Calculated properties

| formula | symmetry | case | functional | cell volume per atom [Å³ per atom] | experimental value |
|---|---|---|---|---|---|
| Mo₃Nb₂W₃ | R3̄m | (1,1) superlattice | LDA | 16 | - |
| CoFe₂NRh | P4/mmm | (2,2) superlattice | SevenNet-0 (machine-learned potential) | 11 | - |
| GePdPtSi | Pm | (1,1) superlattice | PBE | 16 | - |
| Cd₂Pb₂SSeTe₂ | Pm | (1,1) superlattice | MACE-MPA-0 (machine-learned potential) | 33 | - |
| AlGaIn₂P₄ | Pmm2 | - | LDA | 22 | - |
| ClILiNa | R3m | - | PET-MAD-S 1.6+D3(BJ) (machine-learned potential) | 24 | - |
| CaMg₂Sb₂ | P3̄m1 | - | WC | 28 | volume 28.51 Å³/atom (diffraction) |
| GePt₂Si | Pmc2₁ | - | PBE | 16 | - |
| cubic cesium cadmium chloride | Pm3̄m | - | PBEsol | 28 | volume 28.12 Å³/atom (diffraction) |
| GeSi | Pmma | (4,4) superlattice | PET-OMat-S (machine-learned potential) | 22 | - |
| chalcopyrite-type zinc germanium phosphide | - | - | r2SCAN | 20 | volume 20.05 Å³/atom (diffraction) |
| WS2 | P63/mmc | - | PET-OMat-S+D3(BJ) (machine-learned potential) | 18 | volume 17.68 Å³/atom (diffraction) |
| Ga2AsP | P2/m | 1 + 1 superlattice | PET-OMAD-S (machine-learned potential) | 22 | - |
| MoReW₆ | P2/m | (1,1) superlattice | r2SCAN | 16 | - |
| PtSe₂Te₂Ti | P3m1 | (1,1) superlattice | PBEsol | 23 | - |
| AlCuNiTi | P4mm | - | PET-OMat-S (machine-learned potential) | 13 | - |
| CdMgS₂Se₂Zn₂ | P4̄2m | (2,2) superlattice | PBE | 24 | - |
| fcc iridium | - | - | r2SCAN | 14 | volume 14.15 Å³/atom (diffraction) |
| yttrium scandate | P6₃/mmc | - | MACE-MPA-0 (machine-learned potential) | 14 | - |
| GeO₄Si | F4̄3m | - | rigid-ion Morse (force field) | 19 | - |
| C₂Nb₂STa₂Te | Pmm2 | (3,3) superlattice | PBE | 15 | - |
| CuFe₂Ni₆PtY₂ | P6̄m2 | (2,2) superlattice | PBEsol | 14 | - |
| NaCl-type cadmium telluride | - | - | r2SCAN | 28 | CdTe (F-43m): volume 34.01 Å³/atom (diffraction) |
| Cd₃HgSSeTe₂ | P3m1 | (2,2) superlattice | PET-MAD-S 1.6 (machine-learned potential) | 31 | - |
| YPtZn | I4mm | - | PET-OMAD-S (machine-learned potential) | 19 | - |
| Co₂CuNi₂Pd | P3m1 | (1,1) superlattice | EAM (force field) | 12 | - |
| GaInN₂ | Cm | - | PBEsol | 13 | - |
| BaPbTi2O6 | Pmm2 | 1 + 1 superlattice | PBEsol | 13 | - |
| GeSi₃Ta₂Zr₂ | Pm | - | PBE | 17 | - |
| C₄GeSiSn₂ | P4̄m2 | (2,2) superlattice | PET-MAD-S 1.6 (machine-learned potential) | 13 | - |
| FGe₂Y₃ | P4̄m2 | - | PBEsol | 23 | - |
| CoFe₂Ni | P6̄m2 | - | MEAM (force field) | 11 | - |